Simulation summary

VLiF3 (space group R-3), -1% biaxial strain in the (0001) plane
functional: WC
highest spin magnetic moment among all atomic sites: 2.198 μ_B

MnTe (space group P63/mmc), at 1 GPa
functional: SCAN
highest spin magnetic moment among all atomic sites: 4.073 μ_B
experimental value: MnTe (hexagonal NiAs type, P63/mmc) at ambient pressure: ordered moment 4.8 μB (for Mn, neutron diffraction)